Calculated properties

Cu2ScAlO4 in P-3m1, no. 164; PBE (remark: without LO-TO splitting); highest zone-center phonon frequency 732 cm-1
HfSi in Cmcm, no. 63; PBEsol; density of states within about 0.4 eV of the Fermi level 0.483 states/eV per atom
Ta3Si4C5Ge2 in Cm, no. 8; PBEsol; mean distance from the Ta site to its first shell of neighbours 2.337 Å
Cu2GaAlO4 in C2/m, no. 12; SevenNet-l3i5 (machine-learned potential); lowest optical phonon at the zone centre (negative if imaginary) 90.13 cm⁻¹
m-HfO2, -1.5% isotropic strain within the (001) plane; HSE06@PBE; calculated smallest direct gap 6.043 eV; vs experiment: unstrained HfO2 (monoclinic, P21/c): smallest direct gap = 5.61 eV (powder, 300 K, diffuse reflectance)
Al2Te3 in P-3m1, no. 164, [11-20] axis strained uniaxially by -1.2%; PBE+D3(BJ); lattice constant a 3.978 Å; lattice constant c 9.735 Å; density 5.478 g/cm³; mean distance to the nearest neighbour 2.733 Å; shortest distance from Al to its first shell of neighbours 2.682 Å; longest distance from Al to its first shell of neighbours 2.966 Å; vs experiment: unstrained Al2Te3 (defect wurtzite): density = 4.5 g/cm³
La2FeAlO6 in R-3; PET-OMat-S (machine-learned potential); lowest optical phonon at the zone centre (negative if imaginary) 40.08 cm⁻¹
CoPdSi4 in I41/amd; MACE-MPA-0 (machine-learned potential); formation energy -0.33 eV/atom